First-principles data

## hexagonal diamond Si (space group P63/mmc), -1% biaxial strain in the (10-10) plane
SCC-DFTB (tight binding) results
cell volume per atom: 20.1 Å³/atom
measured: unstrained Si (Fd-3m): volume 20.02 Å³/atom (diffraction)

## Pd1 Pt3 Si4 (space group Pm), -1.2% (100) biaxial strain
SevenNet-0 (machine-learned potential) results
cell volume per atom: 15.2 Å³/atom

## F6 Na1 Tl1 Zn2 (space group Pmm2)
WC results
cell volume per atom: 13.3 Å³/atom

## H1 Li1 Nb1 O6 Ta1 (space group R3)
PBEsol results
cell volume per atom: 9.5 Å³/atom

## Cu1 Rh1 (space group Pm-3m), at 12 GPa
r2SCAN results
cell volume per atom: 12.1 Å³/atom

## ordered In0.5Al0.5N (space group P3m1), +0.5% (0001) biaxial strain
MACE-MPA-0 (machine-learned potential) results
cell volume per atom: 13.3 Å³/atom

## In1 O6 Rb1 Zr2 (space group I-42m), at 6 GPa
LDA results
cell volume per atom: 12.5 Å³/atom

## O8 Si3 Zr1 (space group Fmm2)
MACE-MPA-0 (machine-learned potential) results
cell volume per atom: 21.0 Å³/atom

## Lu1 Nb1 O8 Ta1 Y1 (space group P2)
MACE-MPA-0 (machine-learned potential) results
cell volume per atom: 12.4 Å³/atom

## Ba1 Sb2 (space group P2_1/m)
PBEsol results
cell volume per atom: 34.2 Å³/atom

## Al4 Ta1 Ti1 (space group Amm2)
PW91 results
cell volume per atom: 16.4 Å³/atom

## Li3Hg2SbO6 (space group C2/m)
PET-OMat-S (machine-learned potential) results
cell volume per atom: 12.3 Å³/atom

## C1 Ge1 Sn1 Ti1 (space group Pmm2)
PBE results
cell volume per atom: 19.6 Å³/atom

## F1 P1 W1 (space group P-6m2)
rev-vdW-DF2 results
cell volume per atom: 15.0 Å³/atom

## C1 Si5 Sn2 (space group Cmm2), [010] axis strained uniaxially by -0.75%
r2SCAN results
cell volume per atom: 20.3 Å³/atom

## Co6 Mo1 Ta1 (space group P-6m2), -2.25% (0001) biaxial strain
r2SCAN results
cell volume per atom: 11.0 Å³/atom

## Fe2 Gd1 (space group F-43m)
PBEsol results
cell volume per atom: 15.1 Å³/atom

## Cl2 Mo1 P2 Ta1 (space group P-6m2), at 4 GPa
PBE+D3(BJ) results
cell volume per atom: 16.4 Å³/atom

## TiPdSi2 (space group Pmc21), -1.2% uniaxial strain along [001]
r2SCAN results
cell volume per atom: 14.7 Å³/atom

## Cl2 F3 K5 (space group R-3m), at 3 GPa
r2SCAN results
cell volume per atom: 21.1 Å³/atom

## Fe1 Mn1 Ni9 Pt1 (space group Amm2), [100] axis strained uniaxially by +4.5%
PBEsol results
cell volume per atom: 11.2 Å³/atom

## SnO2 (tin dioxide) (space group C2), +1% (001) biaxial strain
PET-OMAD-S (machine-learned potential) results
cell volume per atom: 26.9 Å³/atom
measured: unstrained SnO2 (P42/mnm): volume 11.92 Å³/atom (diffraction)

## Al2 Ni7 Si2 (space group P-6m2)
PET-OMat-S (machine-learned potential) results
cell volume per atom: 11.8 Å³/atom

## La1 O6 Ti2 Y1 (space group P4/mmm), at 3 GPa
MACE-MPA-0 (machine-learned potential) results
cell volume per atom: 12.0 Å³/atom

## NiAs-type chromium antimonide, at 7.5 GPa
SevenNet-l3i5 (machine-learned potential) results
cell volume per atom: 19.0 Å³/atom
measured: CrSb (P63/mmc) at ambient pressure: volume 19.88 Å³/atom (diffraction)

## HfRuN2 (space group P-3m1)
PBE results
cell volume per atom: 11.1 Å³/atom

## ordered W0.75Mo0.25S0.5Se1.5 (space group P3m1), +0.8% (0001) biaxial strain
CHGNet 0.3.0+D3(BJ) (machine-learned potential) results
cell volume per atom: 19.5 Å³/atom

## Co1 Ni2 Ru1 Si4 (space group Pm), at 6 GPa
PBEsol results
cell volume per atom: 11.8 Å³/atom

## Ge3 K1 P3 (space group Pmc2_1), -1.2% (001) biaxial strain
LDA results
cell volume per atom: 23.5 Å³/atom

## Fe3NiTi2O8 (space group C2/c)
PBE+U results
cell volume per atom: 11.4 Å³/atom

## Li1 S2 Sb1 (space group C2/c), [010] axis strained uniaxially by +1.6%
LDA results
cell volume per atom: 19.4 Å³/atom

## Mo3 Nb1 S7 Se1 (space group P3m1)
PBE+D3(BJ) results
cell volume per atom: 17.8 Å³/atom